Formula  Space group  Case  Theory  Atomic volume [Å³/atom]  experiment
GeSi5C2  Amm2  -  PET-OMAD-S (machine-learned potential)  15.0  -
strontium niobium oxide (Sr2NbO4)  I4/mmm, tetragonal  under uniaxial strain of +1% in the [110] direction  OFR2  14.5  -
ordered CdI0.5Cl2.5  C2, monoclinic  -  HSE06  40.3  -
lithium niobate-type MgTiO3  -  -  r2SCAN  10.2  MgTiO3 (R-3): volume = 10.26 Å³/atom (diffraction)